Calculated properties

Ni₅Cm₄Hf₅Ge₄As₂F₁₀ in R3m
functional: hybrid DFT (HSE06)
calculated bandgap energy: 0.08 eV

Mg₂BiSe₃F in P2₁/m
functional: r²SCAN+rVV10
calculated bandgap energy: 0.50 eV

Ga3MoO6 in P-3m1
functional: hybrid DFT (HSE06)
calculated bandgap energy: 1.62 eV

ThCeO₄ in I4₁/amd
functional: hybrid DFT (HSE06)
calculated bandgap energy: 3.50 eV

GaAgTeI₂ in Cm
functional: r²SCAN+rVV10
calculated bandgap energy: 1.97 eV

WAl₄O₈ in P2₁/c
functional: hybrid DFT (HSE06)
calculated bandgap energy: 0.37 eV

cuprous ferrite in R3̄
functional: hybrid DFT (HSE06)
calculated bandgap energy: 2.31 eV
experiment: CuFeO2 (R-3m): band gap = 1.5 eV (p-type)

Al₅Ag₂Li₃S₁₀ in I4̄
functional: r²SCANh
calculated bandgap energy: 4.03 eV

VCrGe2 in P21, no spin
functional: DFT (r2SCAN)
calculated bandgap energy: 0.00 eV

aluminum thiophosphate in I4̄
functional: DFT (r2SCAN)
calculated bandgap energy: 2.76 eV

cobalt trifluoride in C2/m
functional: hybrid DFT (HSE06)
calculated bandgap energy: 4.14 eV

Hf₃ScN₅ in P1̄
functional: DFT (r2SCAN)
calculated bandgap energy: 1.14 eV

AlPO4 in P32
functional: DD-RSH-CAM
calculated bandgap energy: 10.53 eV
experiment: AlPO4 (phase not stated): optical gap = 8.1 eV

LaAg3SnO5 in P1
functional: r²SCAN+rVV10
calculated bandgap energy: 0.62 eV

AlRuO4 in P2/c
functional: hybrid DFT (HSE06)
calculated bandgap energy: 1.92 eV

Sc₂CaSi₂ in Pnma
functional: DFT (r2SCAN)
calculated bandgap energy: 0.00 eV

BiTlRbF₆ in P2₁/c, start: HSE06
functional: GW (G0W0 from HSE06)
calculated bandgap energy: 4.75 eV

Ta₄N in P2/m
functional: DFT (r2SCAN)
calculated bandgap energy: 0.00 eV

Sc₃Ge₂ in I4/mcm
functional: DFT (r2SCAN)
calculated bandgap energy: 0.00 eV

Co₂Cs₂O₅ in Cmcm
functional: hybrid DFT (HSE06)
calculated bandgap energy: 2.88 eV

TaCuSr₂O₆ in R3̄
functional: PBE0
calculated bandgap energy: 3.28 eV

K4LiTi5F20 in Cmmm
functional: r²SCAN+U
calculated bandgap energy: 1.66 eV

TaB₆ in P3̄m1
functional: DFT (r2SCAN)
calculated bandgap energy: 0.00 eV

Al₂CuAgS₄ in Pc
functional: DFT (r2SCAN)
calculated bandgap energy: 2.11 eV

K₂SiB₆As in R3̄m
functional: hybrid DFT (HSE06)
calculated bandgap energy: 2.16 eV

beryllium silicate in Pnnm
functional: DFT (r2SCAN)
calculated bandgap energy: 6.77 eV
experiment: Be2SiO4 (R-3): band gap = 8.5 eV (single crystal, 300 K, estimate from VUV reflection and luminescence excitation spectra)

alpha-PbO2-type titanium dioxide
functional: hybrid DFT (HSE06)
calculated bandgap energy: 4.19 eV
experiment: TiO2 (Pbcn): band gap = 3.18 eV (powder, nanostructure, valence-loss EELS and UV-VIS diffuse reflectance)

Mn₄Co₂MgLiS₈ in P4̄2m
functional: DFT (r2SCAN)
calculated bandgap energy: 0.00 eV

FeMn₂ZnSm₂Ba₂O₁₀ in P4̄m2
functional: r²SCANh
remark: 4f levels left out
calculated bandgap energy: 1.63 eV

digallium pentatelluride in I4/m
functional: GW (G0W0 from HSE06)
calculated bandgap energy: 1.74 eV
experiment: Ga2Te5 (I4/m): smallest direct gap = 1.36 eV (film, optical absorption corrected for scattering)

CuC₅ in P3̄m1
functional: r²SCAN+rVV10
calculated bandgap energy: 0.00 eV

calcium selenate in P4̄3m
functional: DFT (r2SCAN)
calculated bandgap energy: 4.56 eV